Simulation summary

Compound & Symmetry & Case & Method & Remark & net spin moment [μB per atom] & observed \\
\hline
cubic LaCoO3 & Pm-3m & at 5 GPa & DFT (r2SCAN) & doubtful & 0.3 & LaCoO3 (perovskite, pseudocubic): saturation moment per atom 0.7 μB (10 K, per Co, at 25 kOe in plane; epitaxial film, tensile-strained on SrTiO3/Si(100), SQUID magnetometry) \\
TiVO4 & P-421m & - & LDA+U & - & 0.2 & - \\
CuFe & P-6m2 & - & DFT (PBE) & - & 1.3 & CuFe (alloy, Fm-3m): saturation moment per atom 1.162 μB (0 K, saturation magnetization) \\
TiIrCoAl & Pmmm & - & LAK & - & 0.2 & - \\
TlFeW2O8 & P2/c & - & DFT (r2SCAN) & - & 0.0 & - \\
MnPdAs & P-62m & - & DFT (PBE) & - & 1.3 & - \\
Mg4Cr2O7 & Cmce & - & PBE+U & - & 0.0 & - \\
ilmenite-type MnSnO3 & - & +3% biaxial strain in the (0001) plane & PBE+U & - & 0.0 & - \\
NaVP2S7 & C2 & - & DFT (PBE) & - & 0.2 & - \\
MnFeBr4 & - & 2D slab & DFT (r2SCAN) & - & 1.5 & - \\
kappa-Fe3AlC & Pm-3m & -0.75% uniaxial strain along [001] & DFT (PBEsol) & - & 0.6 & - \\
MgCo3Sn4O12 & Im-3 & - & DFT (r2SCAN) & - & 0.1 & - \\
L10 FeNi & - & -2% uniaxial strain along [110] & DFT (PBE) & - & 1.6 & unstrained Fe0.5Ni0.5 (alloy, Fm-3m): saturation moment per atom 1.56 μB (single crystal, 300 K, disordered, volume magnetization) \\
Ni2H & R-3m & spins ferromagnetic & DFT-LDA & - & 0.1 & - \\
Mn2BiSb2O7 & Cmc21 & - & DFT (r2SCAN) & - & 0.0 & - \\
VTaO4 & I41md & -1% biaxial strain in the (001) plane & DFT (PBEsol) & - & 0.3 & - \\
CoPd3 & P4/mmm & at 4 GPa & DFT (PBEsol) & - & 0.7 & CoPd3 (phase not stated) at ambient pressure: saturation moment per atom 0.84 μB \\
VSnS4 & Cmmm & at 3 GPa & DFT (PBE) & - & 0.2 & - \\
CsBaCrO3 & Cmce & - & PBE+U & - & 0.5 & - \\
KMn8O13 & R-3 & - & PBE+U & - & 1.4 & - \\
Ti2MnOs & Fm-3m & at 4.5 GPa & DFT (PBEsol) & - & 0.1 & - \\
PbFeZr2O6 & P4/mmm & - & DFT (PBEsol) & - & 0.4 & - \\
CrNbCSi & R3m & -1.6% biaxial strain in the (0001) plane & vdW-DF-cx & - & 0.1 & - \\
MnZn & Pm-3m & -1% biaxial strain in the (110) plane & WC & - & 1.4 & - \\